DFT results

Crystal  Space group  Case  Theory  Remark  Formation energy [eV per atom]  experiment
HfZrSn$_{2}$Se$_{8}$  -  2D slab  GGA-PBEsol  -  -0.77  -
IrRu$_{2}$NiGe$_{2}$  P$\bar{4}$m2  -  GGA-PBEsol  doubtful: it includes the strain energy of another functional's geometry  -0.04  -
Ta$_{2}$NbIr  Fm$\bar{3}$m  -  optB86b-vdW  doubtful: it includes the strain energy of another functional's geometry  -0.40  -
Li2In2Ta3NbN8  C222  -  SevenNet-0 (machine-learned potential)  -  -0.65  -
6R-PbI$_{2}$  R$\bar{3}$m  2D slab, 1-layer-thick film  r2SCAN+rVV10  -  -0.95  -
La$_{4}$AgAuCu$_{2}$Se$_{8}$  P2  -  SevenNet-0 (machine-learned potential)  -  -1.31  -
RuNiGe$_{2}$  Pmc2$_{1}$  -  MACE-MPA-0 (machine-learned potential)  -  -0.28  -
CaLi$_{2}$  I4/mmm  -  GGA-PBEsol  -  0.01  CaLi2 (P63/mmc): formation enthalpy = -8.1 kJ/mol (by solution calorimetry)
TiIrSi$_{2}$  P2$_{1}$/m  -  r²SCAN  doubtful: it includes the strain energy of another functional's geometry  -0.63  -
InAlGaSbAs$_{2}$  C2  -  PET-OMAD-S+D3(BJ) (machine-learned potential)  -  -0.15  -
NiCu  P4/nmm  -  MACE-MPA-0 (machine-learned potential)  -  0.01  -
Na$_{2}$TaSbO$_{6}$  P2$_{1}$/c  -  GGA-PBE  -  -2.12  -
ZrSnSe$_{4}$  P2/m  -  SevenNet-0 (machine-learned potential)  doubtful: it includes the strain energy of another functional's geometry  -0.83  -
K2AgAs  Cmcm  -  PET-OMAD-S (machine-learned potential)  -  -0.37  -
ZrSi$_{2}$N$_{4}$  P2$_{1}$/m  -  rev-vdW-DF2  doubtful: it includes the strain energy of another functional's geometry  -1.19  -
Zn4SnGeSi2N8  P1  -  LDA  doubtful: it includes the strain energy of another functional's geometry  -0.70  -
ordered Hf$_{0.5}$Ti$_{0.5}$Si$_{2}$  P2/c  -  GGA-PBEsol  -  -0.62  -
Ga$_{4}$Al$_{2}$P$_{3}$N$_{3}$  Pm  -  PET-MAD-S 1.6 (machine-learned potential)  -  -0.55  -
MgCdGa$_{4}$O$_{8}$  R3m  -  MACE-MPA-0 (machine-learned potential)  -  -2.00  -
CdZnGeO$_{4}$  Pmma  -  r²SCAN  -  -1.55  -
In$_{8}$Al$_{2}$P$_{6}$Sb$_{3}$As  Pm  -  PET-MAD-S 1.6 (machine-learned potential)  -  -0.31  -
Pt$_{2}$Pd$_{4}$Si$_{3}$  Amm2  -  GGA-PBEsol  -  -0.76  -
Si$_{3}$GeCSn  Cm  -  RPBE  doubtful: it includes the strain energy of another functional's geometry  0.40  -
GaBP$_{2}$  R3m  -  PET-OMat-S (machine-learned potential)  -  -0.16  -
Rb$_{3}$NaMg$_{4}$F$_{12}$  Im$\bar{3}$m  -  vdW-DF-cx  doubtful: it includes the strain energy of another functional's geometry  -3.47  -
stishovite (SiO2)  P42/mnm  -  r2SCAN+D3(BJ)  doubtful: it includes the strain energy of another functional's geometry  -2.97  formation enthalpy = -874.4 kJ/mol (stishovite, 298 K)
RuZnB$_{4}$  Pmm2  -  GGA-PBE  -  0.19  -
TlBiSeTe  R3m  -  optB88-vdW  doubtful: it includes the strain energy of another functional's geometry  -0.39  -
TiCo2Be  Fm-3m  -  GGA-PBEsol  doubtful: it includes the strain energy of another functional's geometry  -0.46  -
Sc$_{2}$InN$_{3}$  Immm  -  rev-vdW-DF2  doubtful: it includes the strain energy of another functional's geometry  -1.32  -
HfSnTeSSe$_{2}$  -  2D slab  RPBE  -  -0.76  -
NbWS2Te2  Cm  sheet, 1 layer  r2SCAN+rVV10  doubtful: it includes the strain energy of another functional's geometry  -0.58  -